We ran BLYP on δ-Al3Ni2 (space group P-3m1) and found that its calculated band gap is 0.00 eV.

We ran GGA-PBEsol on cubic barium metatitanate (+3% (001) biaxial strain, out-of-plane dimension fixed) (remark: doubtful) and found that its hole mass (harmonic mean over directions) is 1.191 m_e.

We ran GGA-PBE on Na2OTe (space group P-6m2, No. 187) (at p = 5 GPa) and found that its volume is 18.6 Å³/atom.

We ran PET-OMat-S+D3(BJ) (machine-learned potential) on BPO4 (space group P3221) (at 15 GPa) and found that its volume is 8.5 Å³/atom. In the lab, BPO4 (P3121) at ambient pressure shows a volume of 9.48 Å³/atom (diffraction).